Simulation summary

hcp cadmium [P63/mmc] by WC → D(E) averaged from about 0.2 eV below to about 0.2 eV above EF 0.234 states/eV per atom, Fermi-surface average of vF 13.35 10⁵ m/s
Al1 Mo1 Ti1 W1 [F-43m] by LDA → D(E) averaged from about 0.2 eV below to about 0.2 eV above EF 0.998 states/eV per atom, Fermi-surface average of vF 2.609 10⁵ m/s
IrSn2 [Fm-3m] by PW91 → D(E) averaged from about 0.2 eV below to about 0.2 eV above EF 0.468 states/eV per atom
Mo2 W3 [R-3m] by PBE → D(E) averaged from about 0.2 eV below to about 0.2 eV above EF 0.490 states/eV per atom
AlB2-type ScB2 [P6/mmm], +0.8% biaxial strain in the (10-10) plane by optB88-vdW → D(E) averaged from about 0.2 eV below to about 0.2 eV above EF 0.308 states/eV per atom, Fermi-surface average of vF 5.820 10⁵ m/s
CdTe (cadmium telluride) [P63/mmc] by MS2 → D(E) averaged from about 0.2 eV below to about 0.2 eV above EF 0.184 states/eV per atom, Fermi-surface average of vF 4.913 10⁵ m/s
Nb1 W2 [I4/mmm] by SCAN → D(E) averaged from about 0.2 eV below to about 0.2 eV above EF 0.382 states/eV per atom, Fermi-surface average of vF 8.361 10⁵ m/s
CdI2-type palladium ditelluride by SCAN → D(E) averaged from about 0.2 eV below to about 0.2 eV above EF 0.462 states/eV per atom, Fermi-surface average of vF 6.994 10⁵ m/s
3R-calcium disilicide [R-3m] by WC → D(E) averaged from about 0.2 eV below to about 0.2 eV above EF 0.248 states/eV per atom, Fermi-surface average of vF 4.073 10⁵ m/s
C54-titanium disilicide, uniaxially strained by +1.5% along [010] by PBE → D(E) averaged from about 0.2 eV below to about 0.2 eV above EF 0.378 states/eV per atom, E_strained − E_unstrained 2.773 meV/atom, axial stress under uniaxial loading (tensile positive) 4.306 GPa
Al4 Ta1 W1 [P4/mmm] by PBE → D(E) averaged from about 0.2 eV below to about 0.2 eV above EF 0.768 states/eV per atom
Ti3VCN3 [P4mm] by r2SCAN → D(E) averaged from about 0.2 eV below to about 0.2 eV above EF 0.480 states/eV per atom
C1 N1 Nb1 Ti1 [P3m1] by PBEsol → D(E) averaged from about 0.2 eV below to about 0.2 eV above EF 0.732 states/eV per atom, Fermi-surface average of vF 2.472 10⁵ m/s, Hill-averaged shear modulus GH 118.0 GPa, Young's modulus (Voigt–Reuss–Hill average) 310.2 GPa, C11 500.4 GPa, C12 175.4 GPa; vs experiment: C1 N1 Nb1 Ti1 (alloy, Fm-3m): Young's modulus = 460 GPa (sound velocity)
D022 niobium trialuminide by PBEsol → D(E) averaged from about 0.2 eV below to about 0.2 eV above EF 0.134 states/eV per atom, directionally averaged bare plasma frequency 1.686 eV, basal-plane Drude plasma energy ħω_p 1.631 eV, c-axis Drude plasma frequency 1.791 eV, mean ρ0 × λ over crystal directions 72.11 10⁻¹⁶ Ω m², bulk resistivity × MFP, basal plane 79.58 10⁻¹⁶ Ω m²
B2 YZn, -2% (001) biaxial strain by PBEsol → D(E) averaged from about 0.2 eV below to about 0.2 eV above EF 1.129 states/eV per atom, Fermi-surface average of vF 2.838 10⁵ m/s, directionally averaged bare plasma frequency 4.080 eV, basal-plane Drude plasma energy ħω_p 3.801 eV, c-axis Drude plasma frequency 4.587 eV, mean ρ0 × λ over crystal directions 11.00 10⁻¹⁶ Ω m²
La1 Pd2 [P6/mmm] by LDA (VWN) → D(E) averaged from about 0.2 eV below to about 0.2 eV above EF 0.623 states/eV per atom, Fermi-surface average of vF 4.164 10⁵ m/s
Au1 Li1 [P63/mmc] by WC → D(E) averaged from about 0.2 eV below to about 0.2 eV above EF 0.242 states/eV per atom
Ti2CGe MAX phase [P63/mmc], uniaxially strained by +0.75% along [0001] by r2SCAN (remark: doubtful) → D(E) averaged from about 0.2 eV below to about 0.2 eV above EF 0.392 states/eV per atom
tetragonal hafnium dihydride, -1.6% (001) biaxial strain by r2SCAN → D(E) averaged from about 0.2 eV below to about 0.2 eV above EF 0.202 states/eV per atom, Fermi-surface average of vF 4.353 10⁵ m/s, directionally averaged bare plasma frequency 3.980 eV, basal-plane Drude plasma energy ħω_p 3.963 eV, c-axis Drude plasma frequency 4.012 eV, mean ρ0 × λ over crystal directions 17.90 10⁻¹⁶ Ω m²
C1 Hf1 Ru1 W1 [P-6m2] by PBEsol → D(E) averaged from about 0.2 eV below to about 0.2 eV above EF 0.475 states/eV per atom, Hill-averaged shear modulus GH 120.6 GPa, Young's modulus (Voigt–Reuss–Hill average) 314.2 GPa, C11 434.9 GPa, C12 170.5 GPa, C13 167.7 GPa
fcc palladium by PBEsol → D(E) averaged from about 0.2 eV below to about 0.2 eV above EF 2.121 states/eV per atom, Fermi-surface average of vF 2.953 10⁵ m/s, Hill-averaged shear modulus GH 53.05 GPa, Young's modulus (Voigt–Reuss–Hill average) 146.4 GPa, C11 244.9 GPa, C12 182.8 GPa; vs experiment: shear modulus = 43 GPa (polycrystal, coarse-grained, fully dense), Young's modulus = 124 GPa (fcc), C11 = 227.1 GPa (single crystal, 300 K), C12 = 177.1 GPa (single crystal, 293 K, ultrasonic)
B2 CoAl [Pm-3m], -2% uniaxial strain along [001] by PBEsol → D(E) averaged from about 0.2 eV below to about 0.2 eV above EF 0.416 states/eV per atom, directionally averaged bare plasma frequency 4.100 eV, basal-plane Drude plasma energy ħω_p 4.161 eV, c-axis Drude plasma frequency 3.975 eV, mean ρ0 × λ over crystal directions 16.28 10⁻¹⁶ Ω m², bulk resistivity × MFP, basal plane 15.29 10⁻¹⁶ Ω m²
MoP (molybdenum phosphide) [P-6m2], P = 8 GPa by LDA → D(E) averaged from about 0.2 eV below to about 0.2 eV above EF 0.349 states/eV per atom, Fermi-surface average of vF 6.813 10⁵ m/s
Cu3Au-type ZrIr3 by LDA → D(E) averaged from about 0.2 eV below to about 0.2 eV above EF 0.678 states/eV per atom, Fermi-surface average of vF 5.347 10⁵ m/s
rhombohedral antimony, +2% (0001) biaxial strain by PBEsol (remark: doubtful) → D(E) averaged from about 0.2 eV below to about 0.2 eV above EF 0.081 states/eV per atom, directionally averaged bare plasma frequency 2.900 eV, basal-plane Drude plasma energy ħω_p 3.274 eV, c-axis Drude plasma frequency 1.947 eV, bulk resistivity × MFP, basal plane 49.51 10⁻¹⁶ Ω m², ρ0 × λ (∥ c) 100.9 10⁻¹⁶ Ω m²
Al1 N2 P1 [P-4m2], with the lattice vectors of AlBN2 by PBE → D(E) averaged from about 0.2 eV below to about 0.2 eV above EF 0.326 states/eV per atom
B32 LiGa by r2SCAN (remark: doubtful) → D(E) averaged from about 0.2 eV below to about 0.2 eV above EF 0.079 states/eV per atom
Al2 Ge2 La1 [P-3m1], uniaxially strained by +1% along [0001] by PBEsol → D(E) averaged from about 0.2 eV below to about 0.2 eV above EF 0.371 states/eV per atom, directionally averaged bare plasma frequency 4.381 eV, basal-plane Drude plasma energy ħω_p 5.139 eV, c-axis Drude plasma frequency 2.178 eV, mean ρ0 × λ over crystal directions 17.61 10⁻¹⁶ Ω m², bulk resistivity × MFP, basal plane 13.11 10⁻¹⁶ Ω m²
CrB-type calcium monosilicide by LDA → D(E) averaged from about 0.2 eV below to about 0.2 eV above EF 0.466 states/eV per atom, Fermi-surface average of vF 3.693 10⁵ m/s
hcp rhenium [P63/mmc] by r2SCAN → D(E) averaged from about 0.2 eV below to about 0.2 eV above EF 0.743 states/eV per atom, directionally averaged bare plasma frequency 7.616 eV, basal-plane Drude plasma energy ħω_p 6.949 eV, c-axis Drude plasma frequency 8.800 eV, mean ρ0 × λ over crystal directions 6.077 10⁻¹⁶ Ω m², bulk resistivity × MFP, basal plane 7.273 10⁻¹⁶ Ω m²
LiTiO2 [P-3m1] by PBE → D(E) averaged from about 0.2 eV below to about 0.2 eV above EF 0.345 states/eV per atom, Fermi-surface average of vF 4.382 10⁵ m/s
bcc barium, P = 4.5 GPa by PBEsol (remark: doubtful) → D(E) averaged from about 0.2 eV below to about 0.2 eV above EF 1.096 states/eV per atom